First-principles data

Crystal & Space group & expt. & Functional & Shear modulus [GPa] & E [GPa] & Poisson ratio (ν) & ρ [g/cm³] & Bulk modulus (K) [GPa] & Universal anisotropy index A^U \\
\hline
inverse spinel nickel aluminate & P4$_{1}$22 & NiAl2O4 (spinel, Fd-3m): density = 4.45 g/cm³ & r2SCAN+U & 121 & 308 & 0.27 & 4.52 & 228 & 0.27 \\
ZrPd2Si2 & Cmc21 & - & r2SCAN meta-GGA & 68.5 & 181 & 0.32 & 7.56 & 171 & 0.15 \\
hexagonal intermetallic HfTi$_{3}$ & P6$_{3}$/mmc & - & r2SCAN meta-GGA & 53.3 & 138 & 0.30 & 7.19 & 114 & 0.01 \\
monoclinic C$_{4}$H$_{11}$NO$_{2}$ & P2$_{1}$/c & - & r2SCAN+rVV10 & 6.1 & 16.0 & 0.32 & 1.31 & 13.2 & 0.74 \\
triclinic Al3 Ba2 F1 O6 & P-1 & - & r2SCAN meta-GGA & 44.3 & 113 & 0.27 & 4.27 & 81.3 & 0.12 \\
orthorhombic Ca$_{2}$Co$_{5}$Si$_{4}$ (calcium cobalt silicide) & Fmmm & - & r2SCAN meta-GGA & 73.7 & 183 & 0.24 & 4.99 & 117 & 0.41 \\
rhombohedral intermetallic Rh$_{2}$PtSn$_{4}$ & R-3m & - & r2SCAN meta-GGA & 46.3 & 124 & 0.34 & 10.2 & 131 & 0.86 \\
monoclinic BaSr$_{2}$In$_{2}$As$_{4}$ (barium strontium indium arsenide) & C2/m & - & r2SCAN+rVV10 & 22.5 & 57.0 & 0.27 & 5.35 & 40.4 & 0.81 \\
monoclinic Ca2 N8 Si5 & P2$_{1}$ & - & r2SCAN meta-GGA & 90.4 & 225 & 0.24 & 3.14 & 142 & 0.57 \\
Ca2Pd4AuSn3 & P-4m2 & - & r2SCAN meta-GGA & 10.2 & 29.3 & 0.44 & 8.19 & 70.7 & 7.8 \\
Ti3Zn2O & P4132 & - & r2SCAN meta-GGA & 102 & 249 & 0.22 & 6.11 & 150 & 0.01 \\
tetragonal intermetallic Ca$_{2}$RhAg & P4/mmm & - & r2SCAN meta-GGA & 26.4 & 68.1 & 0.29 & 5.45 & 53.9 & 0.12 \\
Zr4CoC2 & Cmcm & - & r2SCAN meta-GGA & 99.0 & 246 & 0.24 & 6.76 & 160 & 0.07 \\
Sc5CoPd4 & P4/mmm & - & r2SCAN meta-GGA & 45.3 & 120 & 0.33 & 6.76 & 117 & 0.03 \\
orthorhombic Ba4 F4 Ga2 Mn1 S6 & Cmce & - & r2SCAN meta-GGA & 27.0 & 69.3 & 0.28 & 4.53 & 52.6 & 0.17 \\
rhombohedral Ba2 P1 Pd6 Sb1 & R-3m & - & r2SCAN meta-GGA & 26.4 & 72.0 & 0.37 & 7.98 & 89.0 & 0.79 \\
hexagonal intermetallic YbIn$_{2}$ & P6$_{3}$/mmc & - & r2SCAN meta-GGA & 32.8 & 80.6 & 0.23 & 8.52 & 48.4 & 0.38 \\
orthorhombic Ag1 Ca1 La1 Se2 Te1 & Cmcm & - & r2SCAN+rVV10 & 12.0 & 32.8 & 0.36 & 5.56 & 39.0 & 14 \\
tetragonal La$_{2}$Ni$_{4}$ZnGe$_{3}$ (lanthanum nickel zinc germanide) & P-4m2 & - & r2SCAN meta-GGA & 38.0 & 103 & 0.35 & 7.76 & 117 & 1.3 \\
tetragonal intermetallic ZrRhGa$_{5}$ & P4/mmm & - & r2SCAN meta-GGA & 52.9 & 138 & 0.31 & 7.66 & 118 & 0.25 \\
tachyhydrite (CaMg$_{2}$Cl$_{6}$·12H$_{2}$O) & - & density = 1.667 g/cm³ (tachyhydrite, specific gravity) & r2SCAN+rVV10 & 3.6 & 10.0 & 0.40 & 1.74 & 14.4 & 4.2 \\
tetragonal intermetallic Zr$_{2}$InGa$_{2}$ & P4/mbm & - & r2SCAN meta-GGA & 73.3 & 181 & 0.24 & 7.50 & 115 & 0.47 \\
monoclinic Li1 Mo1 O6 P1 & P2$_{1}$/c & - & r2SCAN meta-GGA & 38.0 & 94.0 & 0.24 & 3.40 & 53.0 & 1.1 \\
rhombohedral K$_{3}$Na$_{8}$Fe(NO$_{3}$)$_{2}$(SO$_{4}$)$_{6}$·6H$_{2}$O & R-3 & density = 2.287 g/cm³ (ungemachite, measured specific gravity) & r2SCAN+U+rVV10 & 16.4 & 42.3 & 0.29 & 2.35 & 34.4 & 0.28 \\
Sc6CuSe2 & P-62m & - & r2SCAN meta-GGA & 47.7 & 119 & 0.25 & 4.56 & 79.5 & 0.35 \\
orthorhombic cesium tetrathiomolybdate (Cs$_{2}$MoS$_{4}$) & Pnma & - & r2SCAN+rVV10 & 9.2 & 23.4 & 0.27 & 3.55 & 17.1 & 0.12 \\
orthorhombic calcium chromite (CaCr$_{2}$O$_{4}$) & Pnma & density = 4.87 g/cm³ (β), bulk modulus = 183 GPa (295 K, synchrotron X-ray diffraction to 16.2 GPa) & r2SCAN+U & 115 & 288 & 0.25 & 4.82 & 193 & 0.08 \\
CaLa3Te4 & Cmmm & - & r2SCAN+rVV10 & 27.5 & 70.8 & 0.29 & 6.04 & 55.5 & 3.2 \\
cubic Ca$_{4}$Rh$_{7}$As$_{6}$ (calcium rhodium arsenide) & Im-3m & - & r2SCAN meta-GGA & 69.1 & 174 & 0.26 & 7.61 & 122 & 0.19 \\
monoclinic magnesium sesquicarbide (Mg$_{2}$C$_{3}$) & C2/m & density = 2.58 g/cm³ (β, monoclinic), bulk modulus = 103 GPa (powder, X-ray diffraction in a diamond anvil cell) & r2SCAN meta-GGA & 68.8 & 173 & 0.25 & 2.59 & 113 & 2.2 \\
Ag8Zn2In & C2/m & - & r2SCAN meta-GGA & 26.1 & 71.9 & 0.38 & 9.79 & 98.7 & 3.1 \\
rhombohedral intermetallic Hf$_{3}$Nb$_{3}$Sn$_{2}$ & R32 & - & r2SCAN meta-GGA & 19.3 & 55.4 & 0.43 & 10.9 & 136 & 23 \\